{"compound": "cubic Cu6LuO8", "space_group": "Fm-3m, No. 225", "method": "r²SCAN+U+rVV10", "remark": "the magnetic order is undecided", "largest local moment [μ_B]": 0.63, "magnetic polarization J [T]": 0.06, "energy by which FM order is favored over the best competing order [meV per magnetic atom]": -33}
{"compound": "monoclinic O4SrW", "space_group": "P21/c, No. 14", "method": "DFT-r2SCAN", "atomic volume [Å³ per atom]": 14.9}
{"compound": "orthorhombic In2IrNd", "space_group": "Cmcm, No. 63", "method": "r²SCAN+rVV10", "mass density [g/cc]": 10.47, "ΔE vs. competing phases [meV/atom]": -12, "DOS at the Fermi level [per eV per atom]": 0.61}
{"compound": "tetragonal Be15Cu8Ga8SnTe32", "space_group": "P-4, No. 81", "method": "HSEsol", "net spin moment [μ_B/atom]": 0.00}
{"compound": "trigonal Mg2O3Zn", "space_group": "P-3m1, No. 164", "method": "DFT-r2SCAN", "vertical energy gap from the conduction band edge to the next band up [eV]": 3.48, "minimum VB1–VB2 splitting over states near the VBM [eV]": 0.00, "lowest hole effective mass in any crystal direction [m_e]": 2.14, "highest hole effective mass in any crystal direction [m_e]": 5.63, "absolute VBM offset between spin channels [eV]": 0.00, "VB1–VB2 splitting at the VBM [eV]": 0.00}
{"compound": "tetragonal BeP2Sn", "space_group": "I-42d, No. 122", "method": "DFT-HSE06", "calculated minimum vertical gap between the valence and conduction bands [eV]": 1.76, "calculated band gap in the presence of spin-orbit coupling [eV]": 1.61}
{"compound": "tetragonal Cd2Hg2Te5Zn", "space_group": "I-4m2, No. 119", "method": "DFT-r2SCAN", "net spin moment [μ_B/atom]": 0.00}
{"compound": "β-Ca2O4Si", "method": "r²SCAN+rVV10", "atomic volume [Å³ per atom]": 12.1, "expt.": "volume = 12.32 Å³/atom (diffraction)"}